* trigonal Mg2Cs2Si2O7 (space group P-31m): r2SCAN lowest optical phonon at the zone centre (negative if imaginary) 43.44 cm⁻¹
* Ba2Zn2SiGa (space group P-6m2): mBEEF computed band gap 0.00 eV
* Ag2HfAs2 (space group P-3m1): HSE06 (remark: doubtful: it includes the strain energy of another functional's geometry) formation energy -0.40 eV/atom
* cubic AuPd7 (space group Fm-3m): PBEsol density of states within about 0.2 eV of the Fermi level 1.722 states/eV per atom
* Cu4TiTe4 (space group I-42m): PET-OMAD-S (machine-learned potential) formation energy -0.24 eV/atom
* orthorhombic MgRb2CsBr5 (space group Immm): DD-r²SCANH+SOC computed band gap 6.78 eV
* trigonal Cu3Ti2Hf (space group P-3m1), lattice parameters set to HfTi2Zn3 values: MS-B86bl net magnetic moment 0.48 μB/atom
* TaGeSi (space group C2/c): HISS density of states within about 0.2 eV of the Fermi level 0.197 states/eV per atom
* α-V2Zn2O7: r²SCAN+rVV10 volume 12.8 Å³/atom; vs expt.: V2Zn2O7 (C2/m): volume = 12.71 Å³/atom (diffraction)
* Cr6S (space group P-31m): HSE06 (remark: without LO-TO splitting) highest zone-center phonon frequency 513 cm-1
* rhombohedral NbTaK2O6 (space group R3): r2SCAN density 4.894 g/cm³, mean distance to the nearest neighbour 2.066 Å, lattice constant a 5.448 Å, lattice constant c 17.75 Å, mean distance from Nb to its 6 nearest neighbours 2.006 Å, mean distance from Ta to its 6 nearest neighbours 2.002 Å
* trigonal Sc6O (space group P-31m): TPSS formation energy -0.87 eV/atom